Calculated properties

With MACE-MPA-0 (machine-learned potential), we obtain for cubic Zn₄Se₃S (Pm3̄m) an average volume per atom of 18.6 Å³ per atom.

With PBE+D3(BJ), we obtain for trigonal W₄S₇Se (P3m1) (under 2 GPa pressure) an average volume per atom of 17.1 Å³ per atom.

With GGA-PBE, we obtain for a two-dimensional crystal of molybdenum disulphide a min. optical phonon freq. at Γ (imag. as negative) of 276.6 cm-1.

Calculations on hexagonal V₂W₃N₅ (P6̄m2) ([0001] axis strained uniaxially by +2.4%) with PET-MAD-S 1.6 (machine-learned potential) yield a strain-induced change in total energy of 10.01 meV atom⁻¹ and a uniaxial stress (+ tensile, − compressive) of 14.23 GPa.

Calculations on orthorhombic AuCuIn₈ (C222) with rSCAN (remark: doubtful: the k-mesh, or the interpolation on it, may be too coarse) yield an electronic density of states near the Fermi level (within about 0.2 eV) of 0.366 states/eV per atom.

With GGA-PBEsol, we obtain for orthorhombic Ca₂SnSb (Amm2) ((010) biaxial strain, ε = +0.8%) an electronic density of states near the Fermi level (within about 0.2 eV) of 0.582 states/eV per atom, a mean carrier speed at the Fermi energy of 4.808 10⁵ m/s and a mean in-plane normal stress in the tension-positive convention of 0.619 GPa.

Calculations on MoCrSe6 (Fm-3m) (on the lattice of MoCrS6) with GGA-PBE yield a theoretical band-gap energy of 0.00 eV.

With PBE+D3(BJ), we obtain for Na5PF2 (P4/mmm) (at 3 GPa) (remark: doubtful) an electronic density of states near the Fermi level (within about 0.2 eV) of 0.088 states/eV per atom.

With PET-OMat-S (machine-learned potential), we obtain for BaSrNiWO6 (F-43m) (+1.6% uniaxial strain along [001]) a strain-induced change in total energy of 1.555 meV atom⁻¹ and a uniaxial stress (+ tensile, − compressive) of 2.258 GPa.

With GGA-PBE, we obtain for chalcopyrite magnesium silicon nitride (I4̄2d) a theoretical direct gap E_g,dir of 3.700 eV. Measurements on MgSiN2 (Pna21) find a smallest direct gap of 6.35 eV (film, optical transmittance).

Calculations on rhombohedral lithium aluminum hexahydride (R3̄) ([0001] axis strained uniaxially by +3%) with HSE06@PBE yield a theoretical band-gap energy of 4.45 eV.

With GGA-PBE, we obtain for hexagonal Cu₂SSe (P6̄m2) an E_form of -0.04 eV per atom.

With r²SCAN, we obtain for hexagonal zirconium nitride (P6₃/mmc) ((0001) biaxial strain, ε = -4.5%) an electronic density of states near the Fermi level (within about 0.2 eV) of 0.299 states/eV per atom.

Calculations on monoclinic In₃GaAl₂N₆ (Cm) (-3% [100] uniaxial strain, lateral dimensions fixed) with GGA-PBEsol yield a strain-induced change in total energy of 10.20 meV atom⁻¹ and a uniaxial stress (+ tensile, − compressive) of -8.059 GPa.

With PBE+D3, we obtain for rhombohedral Li₃Ag₃Sn₂ (R3m) an electronic density of states near the Fermi level (within about 0.2 eV) of 0.250 states/eV per atom.

Calculations on cubic Mn₃ZnTe₄ (P4̄3m) with PET-OMat-S (machine-learned potential) yield a bulk modulus of 41 GPa.

With SevenNet-0 (machine-learned potential), we obtain for cubic HfTa₃C₄ (Pm3̄m) an average volume per atom of 11.5 Å³ per atom.

With GGA-PBE, we obtain for α-silicon nitride ([0001] axis strained uniaxially by +2.4%) a hole eff. mass (directional harmonic avg.) of 1.520 mₑ and a uniaxial stress (+ tensile, − compressive) of 8.905 GPa.

Calculations on tetragonal CoNbF₆ (P4₂/mcm) with r²SCAN yield a theoretical E_CBM − E_VBM over the mesh k-points only (may exceed the true E_g, taken as 0 if below 0.1 eV) of 0.36 eV.

Calculations on hexagonal MoReTe₄ (P6̄m2) with rVV10 yield a maximum site-projected spin moment of 0.400 Bohr magnetons.

Calculations on a two-dimensional crystal of CdNiTiTe₄ with GGA-PBEsol yield a net magnetization of 0.00 μB per atom.

Calculations on orthorhombic Ba₃SnTi₂O₉ (Amm2) with PBE+U (remark: doubtful) yield a hole eff. mass (directional harmonic avg.) of 1.159 mₑ.

Calculations on trigonal ZrTa₅CN₅ (P3m1) with GGA-PBEsol yield a theoretical band-gap energy of 0.00 eV.

Calculations on rhombohedral SrPb₂Zr₂Nb₂O₁₂ (R3̄m) (keeping the Ba₂SrZr₂Nb₂O₁₂ lattice) with GGA-PBEsol yield a nearest-neighbor distance averaged over all atoms of 2.138 angstrom and a ⟨d⟩ from the Pb site to its 12 NNs of 2.888 angstrom.